We ran HSE06 on orthorhombic Cd2PbO4 in No. 55 and found that its theoretical minimum vertical gap between the valence and conduction bands is 1.27 eV.
We ran HSE06 on orthorhombic GaSeBr in No. 62 and found that its theoretical minimum vertical gap between the valence and conduction bands is 3.19 eV.
We ran HSE06 on Mn3As2 in Ibam and found that its theoretical minimum vertical gap between the valence and conduction bands is 1.61 eV.
We ran HSE06 on rhombohedral La2CI2 in No. 166 and found that its theoretical minimum vertical gap between the valence and conduction bands is 0.97 eV and its theoretical Eg (with SOC) is 0.94 eV.
We ran HSE06 on monoclinic SrPbC2O6 in No. 8 and found that its theoretical minimum vertical gap between the valence and conduction bands is 5.65 eV and its theoretical Eg (with SOC) is 4.96 eV.
When rhombohedral LiHF2 in No. 166 is calculated with HSE06, the theoretical minimum vertical gap between the valence and conduction bands is 10.72 eV.
We ran HSE06 on BaSbO3Br in R-3 and found that its theoretical minimum vertical gap between the valence and conduction bands is 4.18 eV.
When monoclinic RuSi2P2 in No. 9 is calculated with HSE06, the theoretical minimum vertical gap between the valence and conduction bands is 1.44 eV.
We ran HSE06 on ZrSnO4 in Cmmm and found that its theoretical minimum vertical gap between the valence and conduction bands is 3.89 eV.
We ran HSE06 on half-Heusler ZnLiAs and found that its theoretical minimum vertical gap between the valence and conduction bands is 1.66 eV. In experiments on it, the band gap is 1.51 eV (300 K, optical absorption edge).
We ran HSE06 on rhombohedral Mo2InKO8 in No. 148 and found that its theoretical minimum vertical gap between the valence and conduction bands is 5.41 eV.
When hexagonal In2CaP2 in No. 187 (ISPIN = 1) is calculated with r²SCAN, the theoretical minimum vertical gap between the valence and conduction bands is 0.83 eV.
When tetragonal Na2PdC4N4 in No. 82 is calculated with HSE06, the theoretical minimum vertical gap between the valence and conduction bands is 5.66 eV, the density ρ is 2.00 g/cc and the energy relative to competing phases is 152 meV atom⁻¹.
When rhombohedral BiLi2SbO6 in No. 146 is calculated with HSE06, the theoretical minimum vertical gap between the valence and conduction bands is 3.45 eV.
We ran HSE06 on Rb2SiAs2F12 in R-3 and found that its theoretical minimum vertical gap between the valence and conduction bands is 7.75 eV.
We ran HSE06 on LiHf2N3 in Cmcm and found that its theoretical minimum vertical gap between the valence and conduction bands is 1.56 eV and its density ρ is 8.34 g/cc.